DFT results

Formula  Symmetry  Case  Method  Remark  Result  expt.
Fe5Co6Ga  Immm  -  DFT-r2SCAN  -  shear elastic modulus 117 GPa; elastic modulus (E) 295 GPa  -
Y2CuGe3  Fmmm  -  DFT-PBEsol  -  calculated E_gap 0.0 eV  -
RhSbSe  P213  -  G₀W₀@r2SCAN (with r2SCAN's spin-orbit coupling added)  -  calculated smallest direct gap from G0W0 with spin-orbit coupling 1.57 eV; calculated minimum direct gap minus fundamental gap from G0W0 with spin-orbit coupling 0.30 eV  -
YMg7Ni16O32  I-42m  -  r2SCAN+U  -  heat of formation -1.6 eV/atom  -
HgPt2S3  R-3m  -  r2SCAN+rVV10  -  heat of formation -0.4 eV/atom  -
Gd3InSi  Cmmm  -  DFT-r2SCAN  -  largest site-resolved magnetic moment 7.55 Bohr magnetons; μ_0M_s 2.07 T; absolute spin polarisation at the Fermi level 24 %; energetic preference for ferromagnetism over the lowest-lying alternative ordering 55 meV per magnetic atom  -
Cu2InGaO4 (11-20)  P-3m1  -  DFT-r2SCAN  -  NH3 adsorption energy ΔE_ads in the molecular state from r2SCAN -1.25 eV  -
TbTaO4  I41/a  -  DFT-r2SCAN  -  volume per atom 12 A^3/atom  -
Mn3TeO6  R-3  -  DFT-r2SCAN  -  volume per atom 12 A^3/atom  volume = 12.11 Å³/atom (293 K, diffraction)
C6N16  P63/m  -  DFT-r2SCAN  -  bulk modulus 9 GPa  -
Ag2HgGeTe4  I-4  -  HSE06 with spin-orbit coupling where it matters, averaged at 300 K, over all directions  -  avg. m_h* at the HSE06 level 0.48 m0  -
LiMg2Ag2 (001)  I4/mmm  -  DFT-r2SCAN  -  work function Φ 3.4 eV  -
Ba8Sr7TcO2(O2)15  P1  -  DFT-r2SCAN  -  volume per atom 16 A^3/atom  -
AgCd2InSe4  I-42m  -  r2SCAN+rVV10  -  volume per atom 28 A^3/atom  -
Ca(SeH)I  P63mc  -  the RPA on parting layers (on PBEsol's orbitals, with r2SCAN+rVV10's spacing and relaxation)  -  exfoliation energy per unit area at the RPA level 10.3 meV Å⁻²  -
Al8Ge  I4/mmm  -  revTPSS  -  heat of formation 0.0 eV/atom  -
Mg3Rh2Hg (001)  C2/m  slab: large  DFT-r2SCAN  -  E_ads(O) from r2SCAN -0.92 eV  -
USnTe4 (015)  Imm2  -  r2SCAN+rVV10  perhaps lowered by a distortion  E_surf 0.3 J/m2  -
AgGeAsSe  R3m  -  DFT-r2SCAN  -  bulk modulus 58 GPa  -
Ti5AgSn3 (10-10)  P63/mcm  -  r2SCAN+rVV10  -  E_surf 1.5 J/m2  -
Sc2Ti3Si4 (021)  Pnma  -  DFT-r2SCAN  -  work function Φ 4.0 eV  -
Rb2Ca(CO3)2  R-3m  neutral O vacancy, O-rich  DFT-r2SCAN  -  defect formation enthalpy ΔH_f 5.0 eV  -
Ba3InN  C2/m  -  DFT-r2SCAN  -  largest site-resolved magnetic moment 0.54 Bohr magnetons; μ_0M_s 0.00 T; absolute spin polarisation at the Fermi level 0.00 %; energetic preference for ferromagnetism over the lowest-lying alternative ordering -51 meV per magnetic atom  -
Nb2V2C3  C2/m  Cl_i defect  DFT-r2SCAN  -  single-atom chlorine binding energy in the host -2.29 eV; effective volume of one added chlorine atom 16.1 Å^3; Cl-induced change in net cell magnetic moment (one atom added) 0.00 Bohr magnetons  -
CuHg2AlS4  I-4  O_i defect  the study of a defect (r2SCAN, against HSE06's band edges)  -  defect formation energy at mid-gap under the most favorable growth conditions 2.52 eV; interstitial E_f at E_F = E_g/2 (elemental chemical potential) -0.81 eV  -
PbCrO(BO3)  Pnma  -  r2SCAN+rVV10  -  largest site-resolved magnetic moment 2.36 Bohr magnetons; μ_0M_s 0.00 T; energetic preference for ferromagnetism over the lowest-lying alternative ordering -5 meV per magnetic atom  -
Na24Er7SbBr48  P-1  -  DFT-HSE06  4f levels left out  calculated E_g^SOC 3.81 eV  -
KErTe2 (10-14)  R-3m  -  r2SCAN+rVV10  4f levels left out  ionisation energy 4.8 eV  -
B4C  Cm  interstitial Au  r2SCAN, against HSE06's band edges  -  donor level below the CBM 1.01 eV; acceptor ionisation energy (E_A − E_V) 2.79 eV; trap depth of the deepest defect level, relative to the nearest band edge 1.01 eV  -
Al2CO  P63mc  -  DFT-HSE06  -  calculated E_gap 2.5 eV  -
Mg2Cd3Se5  Cmc21  -  DFT-HSE06  -  calculated E_gap 2.4 eV  -
Ba5Ga6O14  Cmc21  N_i defect  DFT-r2SCAN  -  N-induced change in net cell magnetic moment (one atom added) 1 Bohr magnetons  -